Computed values

## rosiaite-type manganese antimonate
r²SCAN+U results
highest magnetic moment on any atom: 4.37 μB
magnetization: 0.00 T
energy change from FM to the most stable non-FM ordering: -4 meV per magnetic atom
measured: saturation moment per atom 0.5444 μB (powder, in a saturating field, 2.4 K, pulsed-field magnetisation up to 25 T); MnSb2O6 (trigonal chiral P321): ordered moment 4.6 μB (for Mn, 2.6 K, neutron powder diffraction)

## trigonal Mg<sub>3</sub>Sc [P-3m1, #164]
r2SCAN results
remark: the magnetic order is undecided
highest magnetic moment on any atom: 0.34 μB
magnetization: 0.07 T
absolute value of the spin polarization at E<sub>F</sub>: 18 %
energy change from FM to the most stable non-FM ordering: 2 meV per magnetic atom

## tetragonal NpOS [P4/nmm, #129]
r2SCAN results
highest magnetic moment on any atom: 2.70 μB
magnetization: 0.71 T
absolute value of the spin polarization at E<sub>F</sub>: 100 %
energy change from FM to the most stable non-FM ordering: 4 meV per magnetic atom

## tetragonal SnScBa [P4/nmm, #129]
r2SCAN results
highest magnetic moment on any atom: 0.47 μB
magnetization: 0.00 T
absolute value of the spin polarization at E<sub>F</sub>: 0.0 %
energy change from FM to the most stable non-FM ordering: -8 meV per magnetic atom

## orthorhombic PdScY<sub>2</sub> [Pnma, #62]
r2SCAN results
remark: the magnetic order is undecided
highest magnetic moment on any atom: 0.08 μB
magnetization: 0.05 T
absolute value of the spin polarization at E<sub>F</sub>: 10 %
energy change from FM to the most stable non-FM ordering: 3 meV per magnetic atom

## hexagonal AlVB<sub>4</sub> [P6/mmm, #191]
r2SCAN results
highest magnetic moment on any atom: 0.66 μB
magnetization: 0.00 T
absolute value of the spin polarization at E<sub>F</sub>: 0.0 %
energy change from FM to the most stable non-FM ordering: -19.8 meV per magnetic atom

## trigonal TiBrCl [P-3m1, #164]
r²SCAN+rVV10 results
highest magnetic moment on any atom: 0.90 μB
magnetization: 0.00 T
energy change from FM to the most stable non-FM ordering: -34 meV per magnetic atom

## tetragonal Ni<sub>4</sub>ThCsGe<sub>4</sub> [P4/mmm, #123]
r²SCAN+rVV10 results
highest magnetic moment on any atom: 0.11 μB
magnetization: 0.05 T
absolute value of the spin polarization at E<sub>F</sub>: 17 %
energy change from FM to the most stable non-FM ordering: 1 meV per magnetic atom

## trigonal AlCeSi<sub>2</sub> [P-3m1, #164]
r2SCAN results
remark: the magnetic order is undecided
highest magnetic moment on any atom: 0.90 μB
magnetization: 0.00 T
absolute value of the spin polarization at E<sub>F</sub>: 0.0 %
energy change from FM to the most stable non-FM ordering: -1 meV per magnetic atom

## orthorhombic Al<sub>4</sub>ThSmPr [Imm2, #44]
r2SCAN results
remark: 4f moments left out
highest magnetic moment on any atom: 0.21 μB
magnetization: 0.08 T
absolute value of the spin polarization at E<sub>F</sub>: 12 %
energy change from FM to the most stable non-FM ordering: 9 meV per magnetic atom

## LaZrSb [P4/nmm]
PBE results
highest magnetic moment on any atom: 0.12 μB
magnetization: 0.04 T
absolute value of the spin polarization at E<sub>F</sub>: 2 %
energy change from FM to the most stable non-FM ordering: 3 meV per magnetic atom

## trigonal ThCe<sub>2</sub>Na<sub>3</sub> [P-3m1, #164]
r2SCAN results
remark: the magnetic order is undecided
highest magnetic moment on any atom: 1.16 μB
magnetization: 0.16 T
absolute value of the spin polarization at E<sub>F</sub>: 24 %
energy change from FM to the most stable non-FM ordering: 0.0 meV per magnetic atom

## tetragonal Al<sub>8</sub>Pt<sub>3</sub>Ti<sub>2</sub> [P4/mmm, #123]
r2SCAN results
highest magnetic moment on any atom: 0.59 μB
magnetization: 0.00 T
absolute value of the spin polarization at E<sub>F</sub>: 0.0 %
energy change from FM to the most stable non-FM ordering: -21 meV per magnetic atom

## orthorhombic CuGd [Cmcm, #63]
r2SCAN results
highest magnetic moment on any atom: 7.21 μB
magnetization: 0.00 T
absolute value of the spin polarization at E<sub>F</sub>: 0.0 %
energy change from FM to the most stable non-FM ordering: -23 meV per magnetic atom

## rhombohedral MnLa<sub>2</sub>LiO<sub>6</sub> [R-3, #148]
r²SCAN+U results
highest magnetic moment on any atom: 2.54 μB
magnetization: 0.20 T
absolute value of the spin polarization at E<sub>F</sub>: 100 %
energy change from FM to the most stable non-FM ordering: 33 meV per magnetic atom

## beta′-gadolinium molybdate
r2SCAN results
remark: the magnetic order is undecided
highest magnetic moment on any atom: 6.86 μB
magnetization: 0.00 T
energy change from FM to the most stable non-FM ordering: 0.0 meV per magnetic atom

## monoclinic CrLiGe<sub>2</sub>O<sub>6</sub> [Cm, #8]
r²SCAN+U results
highest magnetic moment on any atom: 2.38 μB
magnetization: 0.00 T
energy change from FM to the most stable non-FM ordering: -28 meV per magnetic atom
measured: CrLiGe2O6 (P21/c): ordered moment 2.33 μB (for Cr)

## monoclinic FePrSi<sub>2</sub> [P2<sub>1</sub>/m, #11]
r2SCAN results
remark: 4f moments left out
highest magnetic moment on any atom: 1.72 μB
magnetization: 0.00 T
absolute value of the spin polarization at E<sub>F</sub>: 0.0 %
energy change from FM to the most stable non-FM ordering: -117 meV per magnetic atom

## rhombohedral Pd<sub>3</sub>Ba [R-3m, #166]
r2SCAN results
remark: the magnetic order is undecided
highest magnetic moment on any atom: 0.11 μB
magnetization: 0.04 T
absolute value of the spin polarization at E<sub>F</sub>: 12 %
energy change from FM to the most stable non-FM ordering: 1 meV per magnetic atom

## LaMgSi [P63/mmc]
r2SCAN results
highest magnetic moment on any atom: 0.22 μB
magnetization: 0.10 T
absolute value of the spin polarization at E<sub>F</sub>: 1 %
energy change from FM to the most stable non-FM ordering: 9 meV per magnetic atom

## hexagonal PtPd<sub>2</sub>Sc<sub>3</sub>Sm<sub>3</sub> [P-62m, #189]
r2SCAN results
remark: 4f moments left out; the magnetic order is undecided
highest magnetic moment on any atom: 0.07 μB
magnetization: 0.04 T
absolute value of the spin polarization at E<sub>F</sub>: 5 %
energy change from FM to the most stable non-FM ordering: 1 meV per magnetic atom

## tetragonal Al<sub>2</sub>Au<sub>5</sub>Zr [P4/mmm, #123]
r2SCAN results
remark: the magnetic order is undecided
highest magnetic moment on any atom: 0.23 μB
magnetization: 0.03 T
absolute value of the spin polarization at E<sub>F</sub>: 16 %
energy change from FM to the most stable non-FM ordering: 0.0 meV per magnetic atom

## rhombohedral uranium arsenide [R-3m, #166]
r2SCAN results
remark: the magnetic order is undecided
highest magnetic moment on any atom: 2.45 μB
magnetization: 0.64 T
absolute value of the spin polarization at E<sub>F</sub>: 60 %
energy change from FM to the most stable non-FM ordering: 0.0 meV per magnetic atom
measured: UAs (Fm-3m): ordered moment 2.25 μB (for U, low-temperature ordered state)

## Ni5Cu2 [C2/m]
r2SCAN results
remark: the magnetic order is undecided
highest magnetic moment on any atom: 0.79 μB
magnetization: 0.00 T
absolute value of the spin polarization at E<sub>F</sub>: 0.0 %
energy change from FM to the most stable non-FM ordering: 0.0 meV per magnetic atom